First-principles data

Task: estimate the DFT-r2SCAN result for a neutral O vacancy in NaYIrO4 (space group Pnma).
Answer: change of the net moment by a vacancy 0.21 μB

Q: What does DFT-r2SCAN give for the OsMg2Sc3 (001) surface (space group Cmmm)?
A: The surface energy is 0.94 J/m².

Q: What does DFT-r2SCAN give for Fe3Pd (space group Fm-3m)?
A: The largest atomic moment is 3.17 μB, the magnetisation is 2.08 T, the size of the spin polarisation at Fermi level is 57 % and the lead of parallel spins over the best other order is 172 meV per magnetic atom.

Task: estimate the DFT-r2SCAN result for the CuGeAsSe (010) surface (space group Pmn2_1) (remark: on (010), nearest to Se).
Answer: barrier to splitting gaseous H2 in r2SCAN 1.731 eV, barrier to splitting adsorbed H2 in r2SCAN 1.80 eV and transition-state energy for splitting H2 in r2SCAN 1.73 eV

Q: What does DFT-r2SCAN give for Ti5Se4 (space group I4/m) (NSP calculation)?
A: The volume is 18.2 Å³ per atom.

Q: What does DFT-r2SCAN give for V3TiO6 (space group R3) (remark: the magnetic order is undecided)?
A: The largest atomic moment is 1.60 μB and the magnetisation is 0.00 T.

Q: What does G0W0 with spin-orbit coupling give for wolframite-type InVO4 (space group P2/c)?
A: The computed band gap is 2.99 eV.

Q: What does DFT-r2SCAN give for the (12-1) surface of W11Al4 (space group P-1)?
A: The surface energy is 2.87 J/m².

Q: What does DFT-r2SCAN give for the P_i defect in C40 NbSi2?
A: The volume that one added P atom takes up is 15.1 Å³ and the change of the cell's net moment with one P atom added is 0.00 μB.

Q: What does PBE0 give for Ga7NiSi8O28 (space group P1)?
A: The formation energy is -2.39 eV per atom.

Task: estimate the r2SCAN+rVV10 result for AgCu3Ga4Te8 (space group P1).
Answer: computed band gap 0.73 eV

Q: What does r2SCAN+rVV10 give for the DyHI2 (0001) surface (space group P6_3/mmc)?
A: The surface energy is 0.13 J/m².

Q: What does r2SCAN+U give for NiLi2O2 (space group P-3m1)?
A: The volume is 8.3 Å³ per atom.
Experimentally, NiLi2O2 (Immm) has a volume of 9.39 Å³/atom (diffraction).

Q: What does DFT-r2SCAN give for ordered In0.5Ga1.5O3 (space group P-1)?
A: The shear modulus is 70 GPa and the Young's modulus is 184 GPa.

Task: estimate the r2SCAN+rVV10 result for Li15Ba2Al2 (space group R-3m).
Answer: shear modulus 10 GPa and Young's modulus 25 GPa

Task: estimate the DFT-HSE06 result for rhombohedral Bi2Se3 (space group R-3m).
Answer: computed band gap 0.68 eV
In experiments on Bi2Se3 (R-3m), the band gap is 0.3 eV (quintuple-layer structure, ARPES).

Task: estimate the DFT-r2SCAN result for CaCs2H4 (space group I4/mmm).
Answer: formation energy -0.45 eV per atom

Q: What does DFT-r2SCAN give for the InPd2Hf2 (110) surface (space group P4/mbm)?
A: The surface energy is 1.74 J/m².

Q: What does DFT-HSE06 give for Ag2CuPO4 (space group P1)?
A: The volume is 13.4 Å³ per atom.

Q: What does DFT-r2SCAN give for the B1 TaC (100) surface (remark: on (100), N next to Ta, H to C and Ta)?
A: The barrier to splitting adsorbed NH3 in r2SCAN is 1.21 eV, the barrier to splitting gaseous NH3 in r2SCAN is 0.33 eV and the transition-state energy for splitting NH3 in r2SCAN is 0.327 eV.

Q: What does DFT-r2SCAN give for SiO2 (space group Ibam)?
A: The computed band gap is 6.44 eV.
Experiment gives SiO2 (amorphous) a band gap of 9.1 eV.

Task: estimate the DFT-PBEsol result for GaIrTh (space group P-62m).
Answer: computed band gap 0.00 eV

Task: estimate the DFT-HSE06 result for In2Si2O7 (space group C2/m).
Answer: net magnetic moment 0.00 μB per atom

Task: estimate the DFT-PBEsol result for WNbTa (space group Fmm2).
Answer: formation energy -0.03 eV per atom